Calculations on trigonal MnSeS (P3m1) (periodic 3/3 multilayer) with rev-vdW-DF2 yield a cell volume per atom of 19 Å³ per atom.
With WC, we obtain for tetragonal Cu$_2$HgSbS$_4$ (I$\bar{4}$2m) a cell volume per atom of 22 Å³ per atom.
Calculations on tetragonal ScYN$_2$ (P4/mmm) (periodic 1/1 multilayer) with PET-OMat-S (machine-learned potential) yield a bulk modulus K of 170 GPa.
Calculations on a 2D form of In$_2$Ca$_2$S$_5$ (bilayer, 180° twist, S on top of S) with TASK yield an ionization potential of 6.0 eV.
Calculations on trigonal NbTiC (P3m1) (periodic 3/3 multilayer) with r²SCAN+SOC yield a theoretical energy band gap of 0.0 eV.
Calculations on monoclinic ordered Ag$_2$Si$_{0.5}$Ge$_{0.5}$STe$_2$ (Cm) (periodic 1/1 multilayer) with HSE06 yield a ρ$_{calc}$ of 5.546 g/cm3, an average nearest-neighbor distance ⟨d$_{NN}$⟩ of 2.448 Å, a lattice parameter a of 7.425 Å, a lattice parameter b of 13.25 Å, a c lattice constant of 6.736 Å and a conventional-cell β of 90.91 °.
Calculations on half-Heusler PdTmSb with PBEsol yield a ρ$_{calc}$ of 9.544 g/cm3, an average nearest-neighbor distance ⟨d$_{NN}$⟩ of 2.821 Å, a lattice parameter a of 6.514 Å and an average distance from Pd to its 8 nearest neighbors of 2.821 Å. As measured, it has a = 6.473 Å (single crystal, 295 K, powder X-ray diffraction).
Calculations on LaCl2I (P21/m) with PBEsol yield an elastic Debye temperature θ$_D$ of 203.0 K.